[SevenNet-0 (machine-learned potential)] YSc₂Al₂N₅ (R3m): volume per atom = 11.0 A^3/atom
[PBEsol] Na₂MnSiSe₄ (P-4): theoretical band gap = 1.04 eV
[HSE06] BeCdZnSe₃ (Imm2), -3.6% axial strain in the [010] direction: a-axis lattice constant = 3.955 Å, cell parameter along the b axis = 3.810 Å, lattice constant c = 17.75 Å, density = 5.262 g/cm3, mean distance to the closest neighbouring atom = 2.384 Å, minimum first-shell coordination distance d_min of Be = 2.266 Å
[HISS] ZnTe (F-43m), +3.6% shear strain between [110] and [001]: theoretical smallest direct gap = 2.513 eV, reciprocal of the direction-averaged inverse hole effective mass = 0.259 m_e, elastic strain energy = 4.050 meV atom⁻¹, shear stress σs = 1.281 GPa; vs measured: unstrained ZnTe (F-43m): band gap = 2.26 eV, hole mass = 0.6 m_e (300 K)
[MACE-MPA-0 (machine-learned potential)] Ba₂Bi₂O₅ (Ima2): formation energy from the elements = -1.98 eV atom⁻¹
[evGW0@r2SCAN] Rb2CsNbO4 (I-42m), +1.5% shear strain between [001] and [100]: theoretical band gap = 5.47 eV
[HSE06] BaNiPb2 (Cmcm), +0.5% uniaxial strain along [100]: average DOS within approximately ±0.2 eV of the Fermi level = 0.513 states/eV per atom, elastic strain energy = 0.138 meV atom⁻¹, σ_uniaxial (tensile > 0) = 0.261 GPa
[rev-vdW-DF2] FePTe₄ (C2/m): volume per atom = 24.7 A^3/atom
[WC] ZrAuAl (Imma) (remark: doubtful: the average over energy may be far from the value at the Fermi level itself, and can even change the other way): average DOS within approximately ±0.2 eV of the Fermi level = 1.134 states/eV per atom
[PET-OMAD-S (machine-learned potential)] HfNb₂Pd₁₅Si₃ (Cmmm), +0.8% axial strain in the [010] direction: elastic strain energy = 0.641 meV atom⁻¹, σ_uniaxial (tensile > 0) = 1.708 GPa
[PBEsol] K₂PbGe₂Te₄ (C2/m): me* = 0.21 m_e
[PBEsol] In₂AlBN₄ (Pm): me* = 0.19 m_e
[PBE0-1/3] wurtzite BP (P6₃mc): theoretical band gap = 2.88 eV; vs measured: BP (adamantine, F-43m): band gap = 2.0 eV (300 K)
[DD-r2SCANH] CClN (Pmmn), at 3 GPa: theoretical band gap = 8.65 eV
[r²SCAN] Ti₃Ru₂Ir (P4/mmm): a-axis lattice constant = 3.091 Å, lattice constant c = 9.170 Å, density = 10.20 g/cm3, mean distance to the closest neighbouring atom = 2.656 Å
[HSE06] MoCo₂Cu (I4/mmm): average DOS within approximately ±0.2 eV of the Fermi level = 0.420 states/eV per atom, avg. Fermi velocity vF = 5.183 10⁵ m/s